Simulation summary

pseudobrookite magnesium dititanate by BEEF-vdW => G (polycrystalline average) 71.4 GPa, isotropic Young's modulus 186 GPa, aggregate Poisson's ratio 0.301, second-order elastic constant C11 292 GPa, second-order elastic constant C12 142 GPa, second-order elastic constant C13 99.2 GPa [experimental value: Young's modulus = 250 GPa (298 K)]
Ti2GeC MAX phase by r2SCAN+rVV10 => longitudinal wave velocity v_l 7.58 km/s, transverse sound speed c_T 4.54 km/s, Debye temperature T_D 632 K [experimental value: Debye temperature = 728 K (211 MAX phase, from elastic constants)]
V4GaS8 [F-43m] by revPBE => E_form -0.9 eV atom⁻¹
Ag2KPS4 [I-42m] by r2SCAN+D4 => unit cell dimension a 6.624 Å, lattice constant c 8.101 Å [experimental value: a = 6.598, c = 8.155 Å (single crystal, 293 K, single-crystal X-ray diffraction)]
kesterite Cu2ZnGeS4 [I-4] by r2SCAN meta-GGA => cohesion energy 3.67 eV atom⁻¹
Cs2In2Te6O16 [P-1] by r2SCAN0 => calculated E_g^dir 5.57 eV
palladium thiophosphate [P-3m1] by B3LYP => E_form -0.4 eV atom⁻¹
rock-salt NaBr [Fm-3m], on the r2SCAN+rVV10 structure by PBE0 => calculated E_g^dir 6.19 eV [experimental value: band gap = 7.5 eV (rock-salt, approximate)]
Ba5(BO3)3F [Pnma] by vdW-DF3-opt2 => E_form -3.1 eV atom⁻¹
1T-nickel ditelluride by r2SCAN0 => net magnetization 0.1 Bohr magnetons per atom
cubanite (Fe2CuS3) by r2SCAN0 => cell volume per atom 19 Å^3/atom [experimental value: volume = 18.68 Å³/atom (diffraction)]
312 MAX phase Ti3GeC2 by HSE06 hybrid DFT => cell volume per atom 12 Å^3/atom
lithium trihydrogen selenite [Pc] by HSE06+D3 => unit cell dimension a 5.391 Å, unit-cell parameter b 7.856 Å, lattice constant c 7.021 Å, crystallographic angle β 122.56 deg
LaCoGe3 [I4mm] by optB88-vdW => net magnetization 0.0 Bohr magnetons per atom
zircon terbium vanadate by optB86b-vdW => cell volume per atom 13 Å^3/atom [experimental value: volume = 13.58 Å³/atom (diffraction)]
pyrite-type NiS2 [Pa-3] by AM05 => net magnetization 0.0 Bohr magnetons per atom